Simulation summary

At the HSE06 level, the (010) face of Ag3BrI2 (space group Imm2) (t_film = 6.7 Å) (remark: doubtful) shows a calculated bandgap of 3.11 eV.

According to HSE06, HfTiV3Mo2 (space group C2/m) has a calculated bandgap of 0.00 eV.

At the HSE06 level, the (100) surface of PuCu2Si2 (space group I4/mmm) (5.9 Å film) (remark: not the ground state) shows a calculated bandgap of 0.00 eV.

At the HSE06 level, ZrTiZnGa (space group I-4m2) shows a calculated bandgap of 0.00 eV.

At the HSE06 level, the (11-20) surface of CoCu2Al (space group R3m) (7.8 Å film) shows a calculated bandgap of 0.00 eV.

According to HSE06, the (110) surface of Cs2TaF2Br4 (space group C2/m) (18.3 Å film) has a calculated bandgap of 0.00 eV.

According to PBEsol+DMFT, Ti2Ag (space group P2/m) has a calculated bandgap of 0.00 eV.

At the r2SCAN level, Sr2Ni2SnSi3 (space group Cm) shows a calculated bandgap of 0.00 eV.

According to PBEsol+DMFT, the (101) face of Mn2Co4Ga2C (space group I4/mmm) (t_film = 8.4 Å) has a calculated bandgap of 0.00 eV.

According to HISS, a (100) film of SrTeO4 (approximately 8 Å thick, with Se on the outermost O sites) has a calculated bandgap of 2.33 eV.

At the r2SCAN level, the (100) face of ScRhSi3 (space group Cmmm) (t_film = 3.9 Å) shows a calculated bandgap of 0.00 eV.

At the HSE06 level, Hf4Zr4MoW3Ir4 (space group P-43m) shows a calculated bandgap of 0.00 eV.

According to N12, the (10-10) face of Y3Au5 (space group P-62m) (t_film = 18.9 Å) has a calculated bandgap of 0.00 eV.

At the HSE06 level, the (001) face of TaW (space group P-1) (t_film = 9.1 Å) shows a calculated bandgap of 0.00 eV.

At the HSE06 level, Y2Mn2ReNiSi4 (space group I-4) shows a calculated bandgap of 0.00 eV.

At the r2SCAN level, the (010) surface of La6NO5 (space group C2/m) (5.4 Å film) shows a calculated bandgap of 0.00 eV.

At the PBEsol level, the (110) face of Ga (space group Cmcm) (t_film = 10.5 Å) shows a calculated bandgap of 0.00 eV. Measurements on bulk Ga (Cmce) find a band gap of 0 eV (a metal, no gap).

At the HSE12 level, the (010) surface of Al2BAs3 (space group Imm2) (22.8 Å film) shows a calculated bandgap of 1.52 eV.

According to rVV10, the (101) surface of FePt2 (space group I4/mmm) (13.2 Å film) has a calculated bandgap of 0.00 eV.

According to HSE06, the (11-20) face of CaLa2Ir (space group R-3m) (t_film = 8.3 Å) has a calculated bandgap of 0.00 eV.

At the HISS level, the (100) face of HfCo4As2 (space group P42/mnm) (t_film = 7.0 Å) shows a calculated bandgap of 0.00 eV.

According to r2SCAN+D3(BJ)+SOC, Zr3PAs (space group Cmcm) has a calculated bandgap of 0.00 eV.

According to PBEsol+D3(BJ), a sheet of Bi2Sb4SeTe8 (space group C2/m) (layer count 1) has a calculated bandgap of 0.57 eV.

At the GW (G0W0 from PBE) level, In2Si2O7 (space group C2/m) shows a calculated bandgap of 4.97 eV.